Formula	Symmetry	System	experimental value	Functional	Remark	Calculated energy gap [eV]
NaAsTe2	R3m	-	-	DD-r²SCANH	-	1.0
tetragonal Ti$_{6}$Ga$_{2}$N	I4/mmm	-	-	DFT (r2SCAN)	-	0.0
tetragonal LiGaSe$_{2}$	I$\bar{4}$2d	-	band gap 3.4 eV (powder, optical band gap)	mBEEF	-	2.8
cubic AuGeSb	P2$_{1}$3	-	-	optB88-vdW	-	0.0
tetragonal CdZn$_{3}$Se$_{4}$	P$\bar{4}$m2	-	CdZn3Se4 (alloy, F-43m): band gap 2.46 eV (film, 15 K, photoluminescence)	DD-r²SCANH	-	2.4
monoclinic Sn$_{2}$GeSi	C2	-	-	HSEsol	-	0.4
Ir	-	-	band gap 0 eV (fcc, a metal, no gap)	HSEsol	-	0.0
BaMgLa2O5	Immm	-	-	hybrid DFT (HSE06)	-	4.0
monoclinic ScVO$_{4}$	P2/c	-	ScVO4 (I41/amd): optical gap 3.49 eV (77 K, lowest band of the luminescence excitation spectrum)	hybrid DFT (HSE06)	-	3.3
tetragonal PbHg$_{2}$MgTe$_{4}$	I$\bar{4}$	-	-	hybrid DFT (HSE06)	-	1.3
tetragonal TiSiC$_{2}$	P$\bar{4}$m2	at 3 GPa	-	DFT (LDA)	-	0.3
Ge2As2Te5	P-3m1	-1.6% biaxial strain in the (10-10) plane	-	DFT (r2SCAN)	doubtful: the gap is so narrow that the bands may be crossed or inverted	0.1
orthorhombic Cs$_{2}$AuSb	Cmcm	-	-	hybrid DFT (HSE06)	-	1.7
CaLi2InS4	I-42m	-	-	hybrid DFT (HSE06)	-	0.0
monoclinic BaIn$_{2}$O$_{4}$	P2$_{1}$/m	-	BaIn2O4 (monoclinic, P21/c): band gap 2.8 eV (powder, diffuse reflectance)	DFT (LDA)	-	2.1
tetragonal MoRh$_{2}$Cu	I4/mmm	-	-	hybrid DFT (HSE06)	-	0.0
cubic Si$_{3}$N$_{4}$	-	+1.8% shear strain between [001] and [110]	unstrained Si3N4 (cubic spinel, Fd-3m): band gap 4.8 eV (powder, soft X-ray absorption and emission spectroscopy)	optB88-vdW	-	3.4
tetragonal Al$_{4}$C$_{2}$SSe	I$\bar{4}$	+3.6% shear strain between [100] and [001]	-	DD-PBE0	-	2.3
NiAs-type PtBi	P63/mmc	-	band gap 0 eV (B8_1, a metal, no gap)	hybrid DFT (HSE06)	-	0.0
Ga3B2As4Sb	Cm	-	-	hybrid DFT (HSE06)	-	0.6
BaNi2Cd	R-3m	-	-	hybrid DFT (HSE06)	-	0.0
tetragonal MgZnO$_{2}$	P4/nmm	-1.5% uniaxial strain along [100]	Mg0.5Zn0.5O (alloy): band gap 4.5 eV (film, metastable solid solution)	hybrid DFT (HSE06)	-	3.8
monoclinic Sn$_{3}$Ge$_{5}$	Cm	+3% biaxial strain in the (001) plane	-	DFT (r2SCAN)	-	0.0
hexagonal AgAlO$_{2}$	P6$_{3}$/mmc	+1.12% shear strain between [11-20] and [0001]	unstrained AgAlO2 (orthorhombic β, Pna21): band gap 2.95 eV	hybrid DFT (HSE06)	-	2.9
orthorhombic LaYPt$_{2}$	Amm2	-	-	DFT (LDA)	-	0.0
Bi2O2Se	I4/mmm	+3% biaxial strain in the (110) plane, other dimensions held	-	B1WC	-	1.1
trigonal BeZnS$_{2}$	P3m1	-2% uniaxial strain along [1-100]	-	hybrid DFT (HSE06)	-	4.0
A15 Ta3Au	Pm-3n	+0.5% uniaxial strain along [001]	unstrained Ta3Au (A15, Pm-3n): band gap 0 eV (a metal, no gap)	PBEsol+SOC	-	0.0
tetragonal Co$_{2}$PdSi$_{2}$	P4/mbm	-	-	DFT (LDA)	-	0.0
rhombohedral In$_{3}$Ga$_{2}$AsSb$_{4}$	R3m	-	-	vdW-DF3-opt1	-	0.0
tetragonal BaTaNO$_{2}$	P4mm	-	BaTaNO2 (Pm-3m): optical gap 1.9 eV (powder, optical absorption edge)	r²SCAN+D3(BJ)-ATM	-	1.7
monoclinic GeTiO$_{4}$	Cc	on the lattice of GeSiO4	-	DD-r²SCANH	-	7.9